Calculated properties

formula & space group & case & functional & result & observed \\
\hline
CsTlHgS$_2$ & No. 13 & - & r²SCAN & lattice parameter a 7.557 Å; b-axis lattice constant 5.837 Å; unit-cell edge length c 8.170 Å; ρ$_{calc}$ 5.554 g/cm3; average nearest-neighbor distance ⟨d$_{NN}$⟩ 2.688 Å; conventional-cell β 92.91 ° & - \\
β-ZrSi & Cmcm & - & r²SCAN & lattice parameter a 3.770 Å; b-axis lattice constant 9.945 Å; unit-cell edge length c 3.759 Å; ρ$_{calc}$ 5.623 g/cm3; average nearest-neighbor distance ⟨d$_{NN}$⟩ 2.590 Å; minimum first-shell coordination distance d$_{min}$ of Si 2.436 Å & a = 3.752, b = 9.9, c = 3.749 Å (powder, Debye-Scherrer X-ray diffraction, on the paper's own axes); ZrSi (phase not stated): density = 5.65 g/cm³ (X-ray density) \\
Sn$_2$SeTe & No. 59 & - & PBEsol & lattice parameter a 4.324 Å; b-axis lattice constant 6.141 Å; unit-cell edge length c 8.640 Å; ρ$_{calc}$ 6.427 g/cm3; average nearest-neighbor distance ⟨d$_{NN}$⟩ 2.999 Å & - \\
Bi$_3$SbS$_3$Te$_3$ & No. 6 & -1.6% [010] uniaxial strain & r2SCAN+D3(BJ) & lattice parameter a 7.232 Å; b-axis lattice constant 4.090 Å; unit-cell edge length c 10.41 Å; ρ$_{calc}$ 6.826 g/cm3; average nearest-neighbor distance ⟨d$_{NN}$⟩ 2.893 Å; minimum first-shell coordination distance d$_{min}$ of Sb 2.678 Å & - \\
Nb$_3$B$_4$ & No. 71 & - & r²SCAN & lattice parameter a 3.145 Å; b-axis lattice constant 3.302 Å; unit-cell edge length c 14.10 Å; ρ$_{calc}$ 7.304 g/cm3; average nearest-neighbor distance ⟨d$_{NN}$⟩ 2.071 Å & a = 3.137, b = 3.305, c = 14.82 Å (diffraction, on the paper's own axes), density = 7.28 g/cm³ (orthorhombic, theoretical density from lattice) \\
AlB2-type ScB$_2$ & - & +3% [0001] uniaxial strain & PBEsol & lattice parameter a 3.117 Å; unit-cell edge length c 3.594 Å; ρ$_{calc}$ 3.657 g/cm3; average nearest-neighbor distance ⟨d$_{NN}$⟩ 2.047 Å; minimum first-shell coordination distance d$_{min}$ of Sc 2.543 Å; longest Sc–neighbour distance in the first coordination sphere 2.543 Å & unstrained ScB2 (AlB2 type, P6/mmm): a = 3.146, c = 3.517 Å, density = 3.665 g/cm³ (calculated from lattice constants, X-ray) \\
In$_2$Ga$_2$As$_3$Sb & No. 38 & - & r²SCAN & lattice parameter a 4.224 Å; b-axis lattice constant 8.498 Å; unit-cell edge length c 12.09 Å; ρ$_{calc}$ 5.476 g/cm3; average nearest-neighbor distance ⟨d$_{NN}$⟩ 2.551 Å; mean bond length at the In site for 4-fold coordination 2.674 Å & - \\
β-GaSe & - & +1.5% [1$\bar{1}$00] uniaxial strain & r2SCAN+D3(BJ) & lattice parameter a 3.793 Å; unit-cell edge length c 16.07 Å; ρ$_{calc}$ 4.981 g/cm3; average nearest-neighbor distance ⟨d$_{NN}$⟩ 2.445 Å; minimum first-shell coordination distance d$_{min}$ of Se 2.458 Å; longest Se–neighbour distance in the first coordination sphere 2.470 Å & unstrained GaSe (hexagonal, P63/mmc): density = 5.03 g/cm³; unstrained GaSe (β, P63/mmc): a = 3.759, c = 16.04 Å \\
Na$_2$InBiCl$_6$ & No. 146 & - & r²SCAN & lattice parameter a 7.212 Å; unit-cell edge length c 19.35 Å; ρ$_{calc}$ 3.329 g/cm3; average nearest-neighbor distance ⟨d$_{NN}$⟩ 2.778 Å & - \\
BeCd$_2$O$_3$ & No. 44 & -2.4% biaxial strain parallel to (001) & HSE06 & lattice parameter a 3.094 Å; b-axis lattice constant 9.606 Å; unit-cell edge length c 4.900 Å; ρ$_{calc}$ 6.428 g/cm3; average nearest-neighbor distance ⟨d$_{NN}$⟩ 1.822 Å; minimum first-shell coordination distance d$_{min}$ of O 1.611 Å & - \\
monoclinic HfO$_2$ & No. 14 & - & r²SCAN & lattice parameter a 5.093 Å; b-axis lattice constant 5.159 Å; unit-cell edge length c 5.269 Å; ρ$_{calc}$ 10.24 g/cm3; conventional-cell β 99.49 °; longest Hf–neighbour distance in the first coordination sphere 2.237 Å & a = 5.117, b = 5.175, c = 5.291 Å (on the paper's own axes), density = 10.108 g/cm³ (monoclinic, baddeleyite type, 298 K, X-ray density) \\
In$_2$BP$_3$ & No. 119 & -1.5% biaxial strain parallel to (001) & r²SCAN & lattice parameter a 3.714 Å; unit-cell edge length c 17.42 Å; ρ$_{calc}$ 4.608 g/cm3; average nearest-neighbor distance ⟨d$_{NN}$⟩ 2.302 Å; minimum first-shell coordination distance d$_{min}$ of B 2.130 Å; longest B–neighbour distance in the first coordination sphere 2.130 Å & - \\
Pd$_3$Zn & No. 166 & - & r²SCAN & lattice parameter a 5.481 Å; unit-cell edge length c 6.695 Å; ρ$_{calc}$ 11.00 g/cm3; average nearest-neighbor distance ⟨d$_{NN}$⟩ 2.736 Å; mean bond length at the Zn site for 12-fold coordination 2.738 Å & - \\
In$_3$Ga$_2$P$_3$Sb$_2$ & No. 160 & - & PBEsol & lattice parameter a 4.203 Å; unit-cell edge length c 52.19 Å; ρ$_{calc}$ 5.117 g/cm3; average nearest-neighbor distance ⟨d$_{NN}$⟩ 2.523 Å & - \\
CaAuSb & No. 38 & - & r²SCAN & lattice parameter a 4.303 Å; b-axis lattice constant 4.598 Å; unit-cell edge length c 7.956 Å; ρ$_{calc}$ 7.570 g/cm3; average nearest-neighbor distance ⟨d$_{NN}$⟩ 2.906 Å; mean bond length at the Ca site for 12-fold coordination 3.416 Å & - \\
MnFeNiGa & F-43m & at 10 GPa & r²SCAN & lattice parameter a 5.625 Å; ρ$_{calc}$ 8.926 g/cm3; average nearest-neighbor distance ⟨d$_{NN}$⟩ 2.436 Å; minimum first-shell coordination distance d$_{min}$ of Mn 2.436 Å; longest Mn–neighbour distance in the first coordination sphere 2.436 Å; volumetric change -4.789 % & MnFeNiGa (F-43m) at ambient pressure: a = 5.799 Å (powder X-ray diffraction) \\
YRh$_3$B$_2$ & No. 191 & - & r²SCAN & lattice parameter a 5.385 Å; unit-cell edge length c 3.126 Å; ρ$_{calc}$ 8.868 g/cm3; average nearest-neighbor distance ⟨d$_{NN}$⟩ 2.355 Å & - \\
chalcostibite CuSbS$_2$ & No. 62 & - & r²SCAN & lattice parameter a 6.083 Å; b-axis lattice constant 3.791 Å; unit-cell edge length c 14.56 Å; ρ$_{calc}$ 4.933 g/cm3; average nearest-neighbor distance ⟨d$_{NN}$⟩ 2.328 Å & a = 6.016, b = 3.797, c = 14.499 Å (powder XRD, on the paper's own axes), density = 4.98 g/cm³ (orthorhombic) \\
Ba$_3$P$_2$O$_2$Se$_6$ & No. 164 & +1.5% biaxial strain parallel to (0001) & r²SCAN & lattice parameter a 7.385 Å; unit-cell edge length c 7.927 Å; ρ$_{calc}$ 4.345 g/cm3; average nearest-neighbor distance ⟨d$_{NN}$⟩ 2.137 Å; minimum first-shell coordination distance d$_{min}$ of O 1.514 Å; longest O–neighbour distance in the first coordination sphere 1.514 Å & - \\
half-Heusler ScPdSb & F-43m & - & r²SCAN & lattice parameter a 6.348 Å; ρ$_{calc}$ 7.092 g/cm3; average nearest-neighbor distance ⟨d$_{NN}$⟩ 2.749 Å & - \\
CoAs2 & P21/c & -1% uniaxial strain along [010] & r²SCAN & lattice parameter a 5.896 Å; b-axis lattice constant 5.788 Å; unit-cell edge length c 5.948 Å; ρ$_{calc}$ 7.590 g/cm3; average nearest-neighbor distance ⟨d$_{NN}$⟩ 2.319 Å; minimum first-shell coordination distance d$_{min}$ of Co 2.298 Å & CoAs2 (P21/c): a = 5.911, b = 5.868, c = 5.959 Å (powder, on the paper's own axes); unstrained CoAs2 (monoclinic, P21/c): density = 7.479 g/cm³ (300 K) \\
Hg2AsI2 & P-1 & at 2 GPa & r2SCAN+D3(BJ) & lattice parameter a 6.873 Å; b-axis lattice constant 7.255 Å; unit-cell edge length c 7.403 Å; ρ$_{calc}$ 7.859 g/cm3; average nearest-neighbor distance ⟨d$_{NN}$⟩ 2.595 Å; minimum first-shell coordination distance d$_{min}$ of I 2.740 Å & - \\
tetragonal scheelite BiVO$_4$ & - & - & PBEsol & lattice parameter a 5.112 Å; unit-cell edge length c 11.57 Å; ρ$_{calc}$ 7.117 g/cm3; average nearest-neighbor distance ⟨d$_{NN}$⟩ 1.843 Å & a = 5.147, c = 11.722 Å (tetragonal scheelite type); BiVO4 (pucherite, Pbcn): density = 6.63 g/cm³ (calculated from unit cell, X-ray) \\
Al2PAs & R3m & +0.75% biaxial strain in the (0001) plane & r²SCAN & lattice parameter a 3.970 Å; unit-cell edge length c 19.24 Å; ρ$_{calc}$ 3.033 g/cm3; average nearest-neighbor distance ⟨d$_{NN}$⟩ 2.399 Å; minimum first-shell coordination distance d$_{min}$ of P 2.372 Å; longest P–neighbour distance in the first coordination sphere 2.409 Å & - \\
BaSrSeSO$_8$ & No. 156 & - & r²SCAN & lattice parameter a 5.542 Å; unit-cell edge length c 8.037 Å; ρ$_{calc}$ 3.604 g/cm3; average nearest-neighbor distance ⟨d$_{NN}$⟩ 1.740 Å; minimum first-shell coordination distance d$_{min}$ of Se 1.638 Å; longest Se–neighbour distance in the first coordination sphere 1.640 Å & - \\
CdZnTe2 & Pmm2 & -1% biaxial strain in the (001) plane & HSE06 & lattice parameter a 4.434 Å; b-axis lattice constant 4.434 Å; unit-cell edge length c 19.41 Å; ρ$_{calc}$ 5.653 g/cm3; average nearest-neighbor distance ⟨d$_{NN}$⟩ 2.721 Å; minimum first-shell coordination distance d$_{min}$ of Te 2.673 Å & - \\
GaIn3As4 & P2/m & at 1.5 GPa & r²SCAN & lattice parameter a 6.657 Å; b-axis lattice constant 3.884 Å; unit-cell edge length c 6.755 Å; ρ$_{calc}$ 6.788 g/cm3; average nearest-neighbor distance ⟨d$_{NN}$⟩ 2.742 Å; minimum first-shell coordination distance d$_{min}$ of Ga 2.702 Å & - \\
Y$_3$C & No. 166 & - & PBEsol & lattice parameter a 3.542 Å; unit-cell edge length c 27.13 Å; ρ$_{calc}$ 4.710 g/cm3; average nearest-neighbor distance ⟨d$_{NN}$⟩ 2.721 Å & - \\
In$_2$GaTeSe$_2$ & No. 156 & - & r2SCAN+D3(BJ) & lattice parameter a 4.037 Å; unit-cell edge length c 25.34 Å; ρ$_{calc}$ 5.431 g/cm3; average nearest-neighbor distance ⟨d$_{NN}$⟩ 2.632 Å; minimum first-shell coordination distance d$_{min}$ of In 2.598 Å; longest In–neighbour distance in the first coordination sphere 2.787 Å & - \\
Hg5S4Te & P3m1 & - & r²SCAN & lattice parameter a 4.278 Å; unit-cell edge length c 35.10 Å; ρ$_{calc}$ 7.515 g/cm3; average nearest-neighbor distance ⟨d$_{NN}$⟩ 2.592 Å & - \\
MoPt2-type WPt$_2$ & - & +2% biaxial strain parallel to (001) & r²SCAN & lattice parameter a 2.826 Å; b-axis lattice constant 4.037 Å; unit-cell edge length c 8.192 Å; ρ$_{calc}$ 20.40 g/cm3; average nearest-neighbor distance ⟨d$_{NN}$⟩ 2.711 Å; minimum first-shell coordination distance d$_{min}$ of Pt 2.692 Å & - \\
GeSi$_5$ & No. 119 & -3% [110] uniaxial strain & r²SCAN & lattice parameter a 3.831 Å; unit-cell edge length c 16.55 Å; ρ$_{calc}$ 2.916 g/cm3; average nearest-neighbor distance ⟨d$_{NN}$⟩ 2.354 Å; minimum first-shell coordination distance d$_{min}$ of Ge 2.381 Å; longest Ge–neighbour distance in the first coordination sphere 2.381 Å & - \\